r2SCAN shifted to the HSE06 gap run on SrDyF5 (space group C2/c) (remark: 4f levels left out) finished: optical absorption edge at 1 μm⁻¹ (direct transitions only) = 9.63 eV, calculated absorption onset energy minus bandgap = 0.15 eV, optical absorption edge at 10 μm⁻¹ (direct transitions only) = 10.46 eV, coefficient of direct absorption for 589 nm light = 0.00 per μm, theoretical maximum power conversion efficiency of a 0.5 μm thick solar cell from direct absorption = 0.0 %
r2SCAN run on La8Ga2Si (space group C2/m) finished: shortest La–Si distance = 3.09 angstrom, shortest La–Ga distance = 3.21 angstrom
r2SCAN+U run on Sr2NiIrO6 (space group P1) finished: Bader partial charge averaged over Sr sites = 1.64 e, Bader partial charge averaged over Ni sites = 1.41 e, Bader partial charge averaged over Ir sites = 2.24 e, Bader partial charge averaged over O sites = -1.15 e
r2SCAN shifted to the HSE06 gap run on K2Zn(SeO4)2·6H2O (space group P21/c) finished: refractive index in the long-wavelength limit = 1.55, optical dielectric constant = 2.39, n(589 nm) = 1.56, birefringence Δn at long wavelengths = 0.011, birefringence at a wavelength of 589 nm = 0.011, Abbe number = 64; vs observed: size of the birefringence 0.0214 (monoclinic Tutton's salt, single crystal, at 589 nm)
r2SCAN+U+rVV10 run on VF4 (space group P21/c) finished: mean atomic volume = 12 A^3/atom; vs observed: volume 12.83 Å³/atom (diffraction)
r2SCAN run on MgRuGe (space group I4mm) finished: per-atom electron population of the occupied Ru(4d) states = 7.7, occupied Ru 4d band centre relative to E_F = -2.65 eV, per-atom electron population of the occupied Ge(4s) states = 1.5, occupied Ge 4s band centre relative to E_F = -9.31 eV, per-atom electron population of the occupied Ge(4p) states = 3.1, occupied Ge 4p band centre relative to E_F = -4.01 eV
r2SCAN+rVV10 run on Sr2AlSnTe5 (space group Cmc21) finished: worst-axis resistivity scaling figure of merit ρ_0 × λ = 352 ×10⁻¹⁶ Ω m²
HSE06 run on Ce3Br7Cl (space group P3m1) finished: calculated bandgap energy = 0.0 eV
r2SCAN run on Co2PtSi4 (space group R-3m) finished: rigidity modulus = 74.3 GPa, elastic modulus (E) = 198 GPa, Poisson's ratio ν = 0.33, calculated density = 7.58 g cm⁻³, modulus of hydrostatic compression = 192 GPa, universal anisotropy factor A_U = 2.2
r2SCAN+rVV10 shifted to the HSE06 gap run on Tl3Sm3HfS8 (space group R-3m) finished: refractive index in the long-wavelength limit = 2.55, optical dielectric constant = 6.50, n(589 nm) = 2.76, birefringence Δn at long wavelengths = 0.042, birefringence at a wavelength of 589 nm = 0.063, optical absorption edge at 1 μm⁻¹ (direct transitions only) = 2.70 eV
r2SCAN+rVV10 run on Cs4HSeBr (space group I4mm) finished: m_h (∥ ab) = 2.0 m_0
r2SCAN run on Ca2ZnSnF8 (space group P2/m) finished: elastic constant C44 = 7.5 GPa, elastic constant C55 = 24.5 GPa, elastic constant C66 = 42.6 GPa, elastic constant C15 = 1.6 GPa, elastic constant C25 = 5.9 GPa, elastic constant C35 = -1.0 GPa
r2SCAN shifted to the HSE06 gap run on FrRb2Au3 (space group P4/mmm) finished: refractive index in the long-wavelength limit = 2.50, optical dielectric constant = 6.24, n(589 nm) = 3.13, birefringence Δn at long wavelengths = 0.049, birefringence at a wavelength of 589 nm = 0.211, optical absorption edge at 1 μm⁻¹ (direct transitions only) = 1.94 eV
r2SCAN run on TaNb2Mo (space group F-43m) finished: elastic constant C11 = 303 GPa, elastic constant C12 = 157 GPa, elastic constant C44 = 23.8 GPa
r2SCAN run on Sr3AuGa (space group C2/m) finished: total m_s (with SOC) = 0.34 μB per formula unit
r2SCAN+rVV10 run on C14H14CuN4O6 (space group P-1) finished: average QTAIM atomic volume of Cu = 9.2 Å3, average QTAIM atomic volume of C = 8.4 Å3, average QTAIM atomic volume of O = 15.7 Å3, average QTAIM atomic volume of N = 16.7 Å3, average QTAIM atomic volume of H = 6.3 Å3
r2SCAN+rVV10 run on C5H8S2 (space group P21/c) finished: electron effective mass m* = 3.20 m_0
r2SCAN+U+rVV10 run on K2CoBr5 (space group I4mm) finished: mean atomic volume = 32 A^3/atom
r2SCAN run on Pd4PtAg (space group Fddd) finished: DOS at the Fermi level = 0.98 per eV per atom
r2SCAN run on Mg3Ir2Ga (space group Fd-3m) finished: DOS at the Fermi level = 0.33 per eV per atom
r2SCAN run on CaTa4Se8 (space group R-3m) finished: imaginary part of the dielectric constant due to interband transitions at 0.5 eV = 34, imaginary part of the dielectric constant due to interband transitions at 0.75 eV = 29, imaginary part of the dielectric constant due to interband transitions at 1 eV = 16, imaginary part of the dielectric constant due to interband transitions at 1.25 eV = 8.8, imaginary part of the dielectric constant due to interband transitions at 1.5 eV = 4.6, imaginary part of the dielectric constant due to interband transitions at 2 eV = 2.0
r2SCAN run on Y2MnAl3 (space group P63/mmc) finished: J_s = 0.35 T, spin polarisation at the Fermi level = 16 %
r2SCAN run on Rb2NaHoF6 (space group Fm-3m) finished: energy spacing of the two uppermost valence bands = 0.00 eV
r2SCAN run on ZnGa4 (space group P4/mmm) finished: CIE 1976 lightness = 93, CIELAB a* = -1, b* (CIELAB color) = 2, C* = 2